{"compound": "cubic HfN", "space_group": "Fm-3m", "system": "at the lattice parameters of NbN", "method": "PBEsol", "average nearest-neighbor distance ⟨dNN⟩ [Å]": 2.191, "average distance from the Hf site to its 6 nearest neighbors [Å]": 2.191}
{"compound": "rhombohedral Hf₃N₂", "space_group": "R3m", "system": "under biaxial strain of +1.6% in the (10-10) plane, other dimensions fixed", "method": "PBE", "density of states within about 0.2 eV of the Fermi energy [states/eV per atom]": 0.595, "energy relative to the unstrained structure [meV per atom]": 10.46, "average in-plane stress (σxx + σyy)/2 (tensile > 0) [GPa]": 7.393}
{"compound": "ε-Fe2N-type W₂C", "system": "-1.2% (10-10) biaxial strain", "experiment": "unstrained W2C (hexagonal): band gap = 0 eV (a metal, no gap)", "method": "PBEsol", "calculated band gap [eV]": 0.00}
{"compound": "hexagonal ordered W₀.₅Mo₀.₅N", "space_group": "P6₃/mmc", "method": "PBE", "density of states within about 0.2 eV of the Fermi energy [states/eV per atom]": 0.359}
{"compound": "orthorhombic Si₃GeSn₂", "space_group": "Imm2", "system": "-2% (001) biaxial strain", "method": "GFN1-xTB (tight binding)", "energy relative to the unstrained structure [meV per atom]": 6.088, "average in-plane stress (σxx + σyy)/2 (tensile > 0) [GPa]": -1.578}
{"compound": "orthorhombic ZrTa₃Si₄", "space_group": "Pmmm", "method": "PBEsol", "average volume per atom [Å3/atom]": 16.0}
{"compound": "tetragonal Cu₂PbGeS₄", "space_group": "I-4", "system": "+2.4% (001) biaxial strain", "experiment": "unstrained Cu2PbGeS4 (P31): smallest direct gap = 1.78 eV (powder, diffuse reflectance)", "method": "HSE06", "calculated direct gap Eg,dir [eV]": 1.967}
{"compound": "trigonal TaWN₂", "space_group": "P-3m1", "method": "PBE", "ρ_calc [g cm⁻³]": 15.49, "average nearest-neighbor distance ⟨dNN⟩ [Å]": 2.208, "unit-cell edge length a [Å]": 2.883, "unit-cell parameter c [Å]": 5.849, "average distance from the W site to its 6 nearest neighbors [Å]": 2.201}
{"compound": "3C-AlN", "system": "-1% (111) biaxial strain", "experiment": "AlN (F-43m): highest zone-centre phonon = 646 cm⁻¹ (film, infrared spectroscopic ellipsometry)", "method": "MACE-MPA-0+D3(BJ) (machine-learned potential)", "remark": "without LO-TO splitting", "highest optical phonon frequency at Γ [cm^-1]": 654}
{"compound": "wurtzite InP", "experiment": "InP (P63mc): band gap = 1.42 eV (nanostructure, 300 K, photoluminescence)", "method": "PBE", "calculated band gap [eV]": 0.52}
{"compound": "orthorhombic GeSc₂Se₂Te₂", "space_group": "Pmm2", "method": "PET-OMAD-S (machine-learned potential)", "remark": "without LO-TO splitting", "highest optical phonon frequency at Γ [cm^-1]": 233}
{"compound": "orthorhombic MgGa₂GeN₄", "space_group": "Pmm2", "system": "-1% (001) biaxial strain", "method": "PBEsol", "unit-cell edge length a [Å]": 3.152, "cell parameter along the b axis [Å]": 6.419, "unit-cell parameter c [Å]": 4.559, "ρ_calc [g cm⁻³]": 5.263, "average nearest-neighbor distance ⟨dNN⟩ [Å]": 1.881, "d_min(N–first shell) [Å]": 1.837}